PBE gives RbFeTe2 [I4/mcm] a volume of 33.7 Å^3/atom. r2SCAN predicts that rhombohedral Tl3Bi4O12 [R3, #146] has a volume of 14.7 Å^3/atom. r²SCAN+rVV10 gives rhombohedral Cs2LaBiS4 [R-3m, #166] a volume of 31.2 Å^3/atom. r²SCAN+U gives monoclinic La2CrO2Br4 [P2_1, #4] a volume of 24.6 Å^3/atom. r2SCAN gives hexagonal SmFe2Co3 [P6/mmm, #191] a volume of 14.4 Å^3/atom. r2SCAN predicts that SrCr2As2 [I4/mmm] has a volume of 20.9 Å^3/atom. PBE gives orthorhombic PbPdO2 [Imma, #74] a volume of 15.8 Å^3/atom. In experiments on it, the volume is 15.05 Å³/atom (diffraction). r2SCAN predicts that monoclinic KAsSeS [Cm, #8] has a volume of 29.1 Å^3/atom. r²SCAN+U gives triclinic Li5Mn4O10 [P1, #1] a volume of 8.8 Å^3/atom. HSEsol predicts that BaSrCdP2 [Cmc21] has a volume of 27.7 Å^3/atom. r2SCAN predicts that KAlTiO4 [I-4] has a volume of 17.4 Å^3/atom. r²SCAN+rVV10 predicts that orthorhombic Cs2La2CoS5 [Cmcm, #63] has a volume of 30.8 Å^3/atom. r²SCAN+rVV10 gives AgTaO3 [Cmcm] a volume of 12.9 Å^3/atom. Experimentally, AgTaO3 (R3c) has a volume of 12.10 Å³/atom (diffraction). r2SCAN predicts that Na2ZrS3 [C2/m] has a volume of 21.0 Å^3/atom. r²SCAN+rVV10 gives rhombohedral Li3Ca2Mg [R-3m, #166] a volume of 27.9 Å^3/atom. r2SCAN predicts that triclinic Rb3Cu4O8 [P-1, #2] has a volume of 16.7 Å^3/atom. PBE0 predicts that Ba2CdWO6 [R-3] has a volume of 14.6 Å^3/atom. r2SCAN gives monoclinic FrAsS2 [Cc, #9] a volume of 36.8 Å^3/atom. r²SCAN+U gives rhombohedral Li3Cr4O8 [R-3m, #166] a volume of 9.3 Å^3/atom. r²SCAN+rVV10 predicts that orthorhombic RbPbSb [Imm2, #44] has a volume of 37.5 Å^3/atom. r²SCAN+rVV10 gives BiNi3O6 [C2/m] a volume of 11.7 Å^3/atom. PBE gives Na2FeNbO6 [R3] a volume of 12.3 Å^3/atom. r²SCAN+U predicts that Sr2VTcO6 [I4/m] has a volume of 11.9 Å^3/atom. r²SCAN+U gives brownmillerite Ca2FeAlO5 a volume of 12.0 Å^3/atom. r2SCAN predicts that rhombohedral Ca4PtO6 [R-3c, #167] has a volume of 12.8 Å^3/atom. Experimentally, it has a volume of 12.87 Å³/atom (296 K, diffraction). r²SCAN0 predicts that orthorhombic SiO2 [C222_1, #20] has a volume of 14.9 Å^3/atom. Experimentally, it has a volume of 15.08 Å³/atom (diffraction). r²SCAN+rVV10 predicts that rhombohedral NaPdCrF6 [R3, #146] has a volume of 13.2 Å^3/atom. r²SCAN+rVV10 predicts that rhombohedral LaY3P4 [R-3m, #166] has a volume of 24.3 Å^3/atom. r2SCAN gives chalcopyrite LiInTe2 [I-42d] a volume of 33.4 Å^3/atom. r2SCAN gives rhombohedral Li2ZrN2 [R-3m, #166] a volume of 10.5 Å^3/atom. PBE gives L12 Cu3Au [Pm-3m, #221] a volume of 13.5 Å^3/atom. Experimentally, it has a volume of 13.08 Å³/atom (diffraction). r²SCAN+U predicts that rhombohedral LiCo3Ge2O8 [R-3m, #166] has a volume of 9.9 Å^3/atom.